We ran PBEsol on a (0001)-oriented slab of TaCo3 intermetallic (about 10 Å thick, with silver in place of the outermost cobalt) and found that its vacuum work function is 5.1 eV.
When the (100) surface of GaAl3 (P21/m) (13.3 Å film) is calculated with PBEsol, the vacuum work function is 4.1 eV.
Experimentally, C (graphene, P63/mmc) has a work function of 4.34 eV (monolayer, film). When a sheet of rhombohedral graphite (C) (R-3m) (2 layers) is calculated with PBEsol, the vacuum work function is 4.4 eV.
We ran PBE on a C_{N} center in a sheet of Y2BNBr2 (on 1 of 4 sublattice sites) (remark: doubtful) and found that its vacuum work function is 4.6 eV.